First-principles data

r2SCAN+rVV10 run on TaS3 [P21/m], at 300 K finished: lattice heat conductivity = 6.6 W m⁻¹ K⁻¹, lattice contribution to thermal conductivity in the isotopically pure limit = 6.6 W m⁻¹ K⁻¹, lattice thermal conductivity of a polycrystal with 100 nm grains = 3.3 W m⁻¹ K⁻¹, phononic thermal diffusivity = 3.4 mm²/s, CV = 1.95 MJ/(m³ K), anharmonic linewidth/frequency (heat-capacity-weighted, %) = 2.4
DFT (r2SCAN) run on CaTi2O5 [Pmmn], 600 K finished: lattice heat conductivity = 3.4 W m⁻¹ K⁻¹, lattice contribution to thermal conductivity in the isotopically pure limit = 3.4 W m⁻¹ K⁻¹, lattice thermal conductivity of a polycrystal with 100 nm grains = 3.1 W m⁻¹ K⁻¹, phononic thermal diffusivity = 1.1 mm²/s, CV = 2.96 MJ/(m³ K), anharmonic linewidth/frequency (heat-capacity-weighted, %) = 4.1
r2SCAN+U run on Ni2ScTaO6 [R3], 300 K finished: lattice heat conductivity = 9.4 W m⁻¹ K⁻¹, lattice contribution to thermal conductivity in the isotopically pure limit = 9.5 W m⁻¹ K⁻¹, lattice thermal conductivity of a polycrystal with 100 nm grains = 5.0 W m⁻¹ K⁻¹, phononic thermal diffusivity = 3.2 mm²/s, CV = 2.94 MJ/(m³ K), anharmonic linewidth/frequency (heat-capacity-weighted, %) = 1.8
DFT (r2SCAN) run on HoIrGe2 [Immm], 600 K (remark: metallic, and in good metals electrons carry most of the heat; the lattice part leaves out scattering by electrons, so may be too high) finished: lattice heat conductivity = 2.2 W m⁻¹ K⁻¹, lattice contribution to thermal conductivity in the isotopically pure limit = 2.2 W m⁻¹ K⁻¹, lattice thermal conductivity of a polycrystal with 100 nm grains = 1.7 W m⁻¹ K⁻¹, phononic thermal diffusivity = 1.0 mm²/s, CV = 2.19 MJ/(m³ K), anharmonic linewidth/frequency (heat-capacity-weighted, %) = 2.3
DFT (r2SCAN) run on betaII-Li2ZnSiO4, 300 K finished: lattice heat conductivity = 15 W m⁻¹ K⁻¹, lattice contribution to thermal conductivity in the isotopically pure limit = 16 W m⁻¹ K⁻¹, lattice thermal conductivity of a polycrystal with 100 nm grains = 7.6 W m⁻¹ K⁻¹, phononic thermal diffusivity = 5.5 mm²/s, CV = 2.79 MJ/(m³ K), anharmonic linewidth/frequency (heat-capacity-weighted, %) = 1.1
DFT (r2SCAN) run on corundum-type In2O3, 300 K finished: lattice heat conductivity = 16 W m⁻¹ K⁻¹, lattice contribution to thermal conductivity in the isotopically pure limit = 16 W m⁻¹ K⁻¹, lattice thermal conductivity of a polycrystal with 100 nm grains = 7.8 W m⁻¹ K⁻¹, phononic thermal diffusivity = 6.2 mm²/s, CV = 2.59 MJ/(m³ K), anharmonic linewidth/frequency (heat-capacity-weighted, %) = 1.8 [measured: In2O3 (Ia-3): thermal conductivity 15 W/(m K) (single crystal, 300 K)]
DFT (r2SCAN) run on Mo3Al8 [C2/m], 300 K finished: lattice thermal conductivity κL in the a direction = 14 W m⁻¹ K⁻¹, κ_lat (b axis) = 15 W m⁻¹ K⁻¹, phonon thermal conductivity parallel to c = 13 W m⁻¹ K⁻¹
r2SCAN+U run on triclinic NaTiSi2O6, 600 K finished: lattice thermal conductivity κL in the a direction = 4.7 W m⁻¹ K⁻¹, κ_lat (b axis) = 2.8 W m⁻¹ K⁻¹, phonon thermal conductivity parallel to c = 2.8 W m⁻¹ K⁻¹
DFT (r2SCAN) run on GdBiO4 [P2_1/c], 600 K finished: lattice thermal conductivity κL in the a direction = 1.3 W m⁻¹ K⁻¹, κ_lat (b axis) = 1.7 W m⁻¹ K⁻¹, phonon thermal conductivity parallel to c = 2.0 W m⁻¹ K⁻¹
DFT (r2SCAN) run on KNa2AuO2 [Pnnm], 300 K finished: lattice thermal conductivity κL in the a direction = 2.4 W m⁻¹ K⁻¹, κ_lat (b axis) = 2.0 W m⁻¹ K⁻¹, phonon thermal conductivity parallel to c = 2.4 W m⁻¹ K⁻¹
DFT (r2SCAN) run on AgAuGa2O4 [P-6m2], at 300 K finished: lattice thermal conductivity κL in the a direction = 20 W m⁻¹ K⁻¹, κ_lat (b axis) = 20 W m⁻¹ K⁻¹, phonon thermal conductivity parallel to c = 19 W m⁻¹ K⁻¹
DFT (r2SCAN) run on LiAlSe2 [Pna2_1], 600 K finished: lattice thermal conductivity κL in the a direction = 4.1 W m⁻¹ K⁻¹, κ_lat (b axis) = 3.8 W m⁻¹ K⁻¹, phonon thermal conductivity parallel to c = 4.5 W m⁻¹ K⁻¹
DFT (r2SCAN) run on Cu2SiTe2Se [Cmc21], at 300 K finished: lattice thermal conductivity κL in the a direction = 4.9 W m⁻¹ K⁻¹, κ_lat (b axis) = 4.8 W m⁻¹ K⁻¹, phonon thermal conductivity parallel to c = 5.2 W m⁻¹ K⁻¹
DFT (r2SCAN) run on La3Gd5O12 [I212121], at 600 K finished: lattice thermal conductivity κL in the a direction = 3.5 W m⁻¹ K⁻¹, κ_lat (b axis) = 3.4 W m⁻¹ K⁻¹, phonon thermal conductivity parallel to c = 3.5 W m⁻¹ K⁻¹
r2SCAN+rVV10 run on 3R-MoSeS, 300 K finished: lattice heat conductivity = 47 W m⁻¹ K⁻¹, lattice contribution to thermal conductivity in the isotopically pure limit = 53 W m⁻¹ K⁻¹, lattice thermal conductivity of a polycrystal with 100 nm grains = 19 W m⁻¹ K⁻¹, phononic thermal diffusivity = 25 mm²/s, CV = 1.89 MJ/(m³ K), anharmonic linewidth/frequency (heat-capacity-weighted, %) = 0.24
r2SCAN+rVV10 run on Sr2BiGaS5 [Cmc21], at 300 K finished: lattice heat conductivity = 1.7 W m⁻¹ K⁻¹, lattice contribution to thermal conductivity in the isotopically pure limit = 1.7 W m⁻¹ K⁻¹, lattice thermal conductivity of a polycrystal with 100 nm grains = 1.3 W m⁻¹ K⁻¹, phononic thermal diffusivity = 1.1 mm²/s, CV = 1.60 MJ/(m³ K), anharmonic linewidth/frequency (heat-capacity-weighted, %) = 2.5
DFT (r2SCAN) run on LaBi2O4I [P4/mmm], at 300 K finished: lattice heat conductivity = 4.8 W m⁻¹ K⁻¹, lattice contribution to thermal conductivity in the isotopically pure limit = 4.8 W m⁻¹ K⁻¹, lattice thermal conductivity of a polycrystal with 100 nm grains = 3.8 W m⁻¹ K⁻¹, phononic thermal diffusivity = 2.6 mm²/s, CV = 1.85 MJ/(m³ K), anharmonic linewidth/frequency (heat-capacity-weighted, %) = 3.5
DFT (r2SCAN) run on SrCaGaGeN [P2_1/m], 300 K finished: lattice heat conductivity = 3.7 W m⁻¹ K⁻¹, lattice contribution to thermal conductivity in the isotopically pure limit = 3.8 W m⁻¹ K⁻¹, lattice thermal conductivity of a polycrystal with 100 nm grains = 2.6 W m⁻¹ K⁻¹, phononic thermal diffusivity = 2.2 mm²/s, CV = 1.72 MJ/(m³ K), anharmonic linewidth/frequency (heat-capacity-weighted, %) = 2.0
r2SCAN+U run on CoPdF6 [R-3], at 600 K finished: lattice heat conductivity = 5.0 W m⁻¹ K⁻¹, lattice contribution to thermal conductivity in the isotopically pure limit = 5.0 W m⁻¹ K⁻¹, lattice thermal conductivity of a polycrystal with 100 nm grains = 4.1 W m⁻¹ K⁻¹, phononic thermal diffusivity = 1.5 mm²/s, CV = 3.25 MJ/(m³ K), anharmonic linewidth/frequency (heat-capacity-weighted, %) = 4.8
r2SCAN+U run on FeAs2O6 [C2/m], at 600 K finished: lattice thermal conductivity κL in the a direction = 9.9 W m⁻¹ K⁻¹, κ_lat (b axis) = 9.6 W m⁻¹ K⁻¹, phonon thermal conductivity parallel to c = 4.5 W m⁻¹ K⁻¹
DFT (r2SCAN) run on AuSiAs [C2], 600 K finished: lattice thermal conductivity κL in the a direction = 8.9 W m⁻¹ K⁻¹, κ_lat (b axis) = 13 W m⁻¹ K⁻¹, phonon thermal conductivity parallel to c = 14 W m⁻¹ K⁻¹
DFT (r2SCAN) run on AgMg2WO6 [P1], 300 K finished: lattice heat conductivity = 3.7 W m⁻¹ K⁻¹, lattice contribution to thermal conductivity in the isotopically pure limit = 3.7 W m⁻¹ K⁻¹, lattice thermal conductivity of a polycrystal with 100 nm grains = 2.7 W m⁻¹ K⁻¹, phononic thermal diffusivity = 1.3 mm²/s, CV = 2.81 MJ/(m³ K), anharmonic linewidth/frequency (heat-capacity-weighted, %) = 3.2
DFT (r2SCAN) run on K2SrP4O12 [I-4], 300 K finished: lattice thermal conductivity κL in the a direction = 1.0 W m⁻¹ K⁻¹, κ_lat (b axis) = 1.0 W m⁻¹ K⁻¹, phonon thermal conductivity parallel to c = 0.81 W m⁻¹ K⁻¹
r2SCAN+rVV10 run on LaCuTe2 [P2_1/c], 300 K finished: lattice heat conductivity = 1.5 W m⁻¹ K⁻¹, lattice contribution to thermal conductivity in the isotopically pure limit = 1.5 W m⁻¹ K⁻¹, lattice thermal conductivity of a polycrystal with 100 nm grains = 1.1 W m⁻¹ K⁻¹, phononic thermal diffusivity = 1.0 mm²/s, CV = 1.46 MJ/(m³ K), anharmonic linewidth/frequency (heat-capacity-weighted, %) = 3.4